Simulation summary

compound & space group & system & functional & theoretical band gap E$_g$ [eV] & observed \\
\hline
M-GdNbO$_4$ & - & - & LDA & 3.15 & band gap 4.93 eV (monoclinic fergusonite, powder, UV-vis diffuse reflectance) \\
Ba$_4$Ag$_2$N & P2$_1$/m & - & HSE & 0.00 & - \\
MnCoCdSi & P4mm & - & r2SCAN+rVV10 & 0.00 & - \\
Mg$_2$Y$_2$Cu(100) slab & Ibam & thickness t = 6.4 Å & HSE & 0.00 & - \\